First-principles data

compound; symmetry; method; volume per atom [Å³/atom]; measured
monoclinic RaSn2Se5; P2_1/c, monoclinic; r2SCAN+rVV10; 30.1; -
trigonal LiBa35O36; P3m1, trigonal; r2SCAN0; 20.2; -
triclinic Na15LiSi7O20(O2)2; P1, triclinic; HSE06 hybrid DFT; 13.5; -
orthorhombic CaNiHf2O7; Cmcm, orthorhombic; r2SCAN+rVV10; 10.9; -
ZnSnP2; Pmc21; r2SCAN meta-GGA; 22.6; -
orthorhombic CaScBO4; Pnma, orthorhombic; r2SCAN meta-GGA; 11.4; volume 11.65 Å³/atom (296 K, diffraction)
tetragonal ScZrRuCu; P4/nmm, tetragonal; r2SCAN meta-GGA; 17.1; -
Zr3Pt2CuIn2Sb; I-4m2; r2SCAN meta-GGA; 21.1; -
monoclinic Mo3Co2Cu3; P2/m, monoclinic; r2SCAN meta-GGA; 12.9; -
tetragonal Ta3Au4; P4/nmm, tetragonal; r2SCAN meta-GGA; 17.6; -
cubic MgInF3; Pm-3m, cubic; r2SCAN meta-GGA; 13.5; -
orthorhombic LiMgMnV6O12; Imma, orthorhombic; HSE06 hybrid DFT; 10.7; -